First-principles data

Compound & Symmetry & Case & Functional & Remark & Result & measured \\
\hline
Cs₂ZnF₅ & P4/mmm & biaxially strained by +2% in the (001) plane, cell otherwise fixed & PBEsol & without LO-TO splitting & top optical phonon 448 cm-1 & - \\
Ti4S2Se5Te & P3m1 & - & rVV10 & - & bulk modulus 37 GPa & - \\
delta-WN & - & [1-100]–[11-20] shear strain: +3.6% & PBEsol & - & lowest optical phonon at the zone centre (negative if imaginary) 455.7 cm⁻¹ & - \\
RbTlTeSe4 & Cm & - & MACE-MPA-0 (machine-learned potential) & - & energy of formation -0.42 eV/atom & - \\
Pb2CrSbO6 & C2/m & - & HSE06 & - & calculated band gap 2.54 eV & - \\
CsYSe₂ & P-3m1 & - & PBEsol & - & energy of formation -1.72 eV/atom & - \\
BePbPAs & I2₁2₁2₁ & - & PBEsol & - & energy of formation 0.00 eV/atom & - \\
FeCuAl & P4/nmm & - & r2SCAN & - & lowest optical phonon at the zone centre (negative if imaginary) 134.2 cm⁻¹ & - \\
ordered YTe₀.₅Se₁.₅ & P-4m2 & - & SevenNet-0 (machine-learned potential) & - & shear modulus (Hill average) 17.06 GPa; Young's modulus (Hill average) 47.74 GPa; elastic constant C11 113.9 GPa; elastic constant C12 90.41 GPa; elastic constant C13 49.47 GPa; elastic constant C33 112.9 GPa & - \\
ordered Mg₀.₅Zn₀.₅S₀.₆₂₅Se₀.₃₇₅ & P3m1 & - & PBEsol & - & volume 22.0 Å³/atom & - \\
YTi₂Mn₃ & P4/mmm & - & r2SCAN+SOC & doubtful & density of states within about 0.2 eV of the Fermi level 0.962 states/eV per atom; largest spin moment on one atom 2.862 μB; largest orbital moment on one atom, in size 0.008 μB & - \\
CsCl-type MgTl & - & - & r2SCAN & - & volume 23.9 Å³/atom & volume 23.88 Å³/atom (diffraction) \\